DFT results

At the PBE level, GePd<sub>2</sub>Si (P2<sub>1</sub>/m, No. 11) shows a volume of 16 Å³/atom.
According to WC, CoGe<sub>3</sub> (cobalt germanide) (P4<sub>2</sub>/mnm, No. 136) (remark: doubtful: it includes the strain energy of another functional's geometry) has a formation energy of 0.1 eV/atom.
In experiments on Na2MoO4 (Fd-3m), the volume is 13.50 Å³/atom (298 K, diffraction). At the LDA level, sodium molybdate (Na<sub>2</sub>MoO<sub>4</sub>) (Fd-3m, No. 227) shows a volume of 13 Å³/atom.
At the MACE-MPA-0 (machine-learned potential) level, Hf<sub>3</sub>NbO<sub>8</sub> (hafnium niobium oxide) (P4/mmm, No. 123) shows a formation energy of -3.4 eV/atom.